Computed values

With optB88-vdW, we obtain for In4PBi3 in P-43m a mean atomic volume of 36.9 Å³/atom.
With PBEsol+SOC, we obtain for Mn₄Fe in I4/m, tetragonal (using the FeNi₄ cell parameters) a magnetic moment per atom of 0.00 Bohr magnetons per atom.
Calculations on Al₆WMoTi₄ in C2/m, monoclinic with DFT-r2SCAN yield a mass per unit volume of 5.617 g/cc, an average nearest-neighbour interatomic distance of 2.701 Å, a length of lattice vector a of 8.118 Å, a unit-cell edge length b of 8.414 Å, a unit cell dimension c of 5.844 Å and a lattice angle β of the conventional cell of 110.3 deg.
Calculations on RuTi₂ in P3̄m1, trigonal with DFT-HSE06 yield a mean atomic volume of 15.1 Å³/atom.
With DFT-HSE06, we obtain for GaScAg₂Se₂Te₂ in C2, monoclinic a calculated smallest direct gap of 2.184 eV.
With DFT-PBEsol, we obtain for CaO in P63/mmc a mean atomic volume of 13.5 Å³/atom. In the lab, CaO (Fm-3m) shows a volume of 13.97 Å³/atom (293 K, diffraction).
With MS-PBEl, we obtain for TaCaO₃ in R3c, rhombohedral an electronic density of states near the Fermi level (within about 0.2 eV) of 0.296 states/eV per atom.
Calculations on NiRhSi₂ in P4mm, tetragonal with DFT-PBEsol yield a minimum optical phonon frequency ω_min at the Γ point (imaginary modes negative) of 165.0 cm-1.
Calculations on MgZn2Hg3S5Se in Cm with DFT-r2SCAN yield a mass per unit volume of 5.823 g/cc, an average nearest-neighbour interatomic distance of 2.439 Å, a length of lattice vector a of 17.93 Å, a unit-cell edge length b of 4.033 Å, a unit cell dimension c of 8.071 Å and a lattice angle β of the conventional cell of 103.2 deg.
Calculations on InGa3P3As in P3m1 with DFT-r2SCAN yield a minimum optical phonon frequency ω_min at the Γ point (imaginary modes negative) of 53.21 cm-1, a directionally averaged lattice thermal conductivity κL at room temperature of 36.82 W m-1 K-1, a lattice thermal conductivity perpendicular to the c axis at room temperature of 40.31 W m-1 K-1 and a κl,avg (300 K, no isotope scattering) of 37.78 W m-1 K-1.
With LAK, we obtain for Ag₂MoWTa₄ in Amm2, orthorhombic a calculated electronic band gap of 0.00 eV.
With DFT-PBEsol, we obtain for ZnSi in P2₁/m, monoclinic a mean atomic volume of 17.4 Å³/atom.
Calculations on HfMnF₆ in R3̄, rhombohedral with WC (remark: doubtful: it includes the strain energy of another functional's geometry) yield a formation energy of -3.36 eV atom⁻¹.
Calculations on Co₅Ti in Cmmm, orthorhombic with DFT-r2SCAN (remark: doubtful) yield an electronic density of states near the Fermi level (within about 0.4 eV) of 0.713 states/eV per atom, a spin polarisation near the Fermi level of -56.50 % and a maximum spin magnetic moment on a single atom of 1.776 Bohr magnetons.
With DFT-r2SCAN, we obtain for ZnMg₄O₅ in I4/m, tetragonal (+0.5% biaxial strain parallel to (100)) a unit cell dimension c of 4.229 Å, a mass per unit volume of 4.284 g/cc, an average nearest-neighbour interatomic distance of 2.089 Å, a d_min(Zn–first shell) of 2.115 Å, a longest Zn–X distance (X = first-shell neighbor) of 2.152 Å and a relative change in the (100) interplanar spacing of -0.326 %.
Calculations on Ag2GaAlSe4 in I-42m with optPBE-vdW yield a mean atomic volume of 25.8 Å³/atom.